Calculated properties

gamma-indium(II) selenide | LDA | calculated widest gap near the Fermi level 0.218 eV | calculated gap between filled and empty levels 0.218 eV; vs measured: band gap 1.25 eV (γ, single crystal, 298 K, PL peak energy, exfoliated multilayer flake about 20 nm thick, photoluminescence)
La2TaNbO8 in C2, As substituting for O (site 1 of 4), 1 in 16 | SCAN | calculated widest gap near the Fermi level 1.192 eV | calculated gap between filled and empty levels 0.903 eV
ZnCd4Se2Te3 in Imm2, neutral Cd monovacancy (site 4 of 4), 30-atom host supercell | GGA-PBEsol (remark: doubtful: the moment doesn't fit the electron count, so bands are partly filled on this k-mesh) | calculated widest gap near the Fermi level 0.598 eV | calculated gap between filled and empty levels 0.000 eV
Al4InN5 in Imm2, neutral Al self-interstitial, 50-atom host supercell | HSE | calculated widest gap near the Fermi level 2.168 eV | calculated gap between filled and empty levels 0.000 eV; vs measured: Al0.8In0.2N (alloy, P63mc): band gap 4.44 eV (film, in the basal plane, 300 K, spectroscopic ellipsometry)
Ta2Zn3O8 in C2/c, substitutional Ca on the Zn site (site 2 of 2), on 1 of 6 sublattice sites | HSE | calculated widest gap near the Fermi level 5.267 eV | calculated gap between filled and empty levels 5.267 eV; vs measured: undoped Ta2Zn3O8 (C2/c): band gap 4.5 eV (powder, UV-Vis diffuse reflectance)
In4Al3P3As4 in Cm, Sn substituting for In (site 3 of 4), 1 in 12 | r²SCAN | calculated widest gap near the Fermi level 0.574 eV | calculated gap between filled and empty levels 0.000 eV
cubic hafnium vanadate in Pa-3, substitutional Lu on the Hf site, on 1 of 4 sublattice sites | DD-RSH-CAM (remark: doubtful: the run may have ended in a false, metastable or unconverged electronic or spin state) | calculated widest gap near the Fermi level 4.742 eV | calculated gap between filled and empty levels 0.000 eV
ferroelectric LiTaO3 in R3c, Te substituting for Ta, 7.14% Te | r2SCAN+D3(BJ) | calculated widest gap near the Fermi level 2.598 eV | calculated gap between filled and empty levels 0.498 eV; vs measured: undoped LiTaO3 (R3c): band gap 4.7 eV
Ag2Ga2Se3Te in C2 | HSE | calculated widest gap near the Fermi level 1.334 eV | calculated gap between filled and empty levels 1.334 eV
BaP2O4H4 in P2/c | HSE06+D3(BJ) | calculated widest gap near the Fermi level 6.525 eV | calculated gap between filled and empty levels 6.525 eV
Ge8S3Se4Te in Pm, neutral S monovacancy (site 2 of 3), 32-atom host supercell | MS1 | calculated widest gap near the Fermi level 0.678 eV | calculated gap between filled and empty levels 0.678 eV
BeMg7C16 in Cm, dopants on nearby sites | HSE | calculated widest gap near the Fermi level 3.729 eV | calculated gap between filled and empty levels 3.729 eV | interaction energy of the pair (negative for attraction) -0.563 eV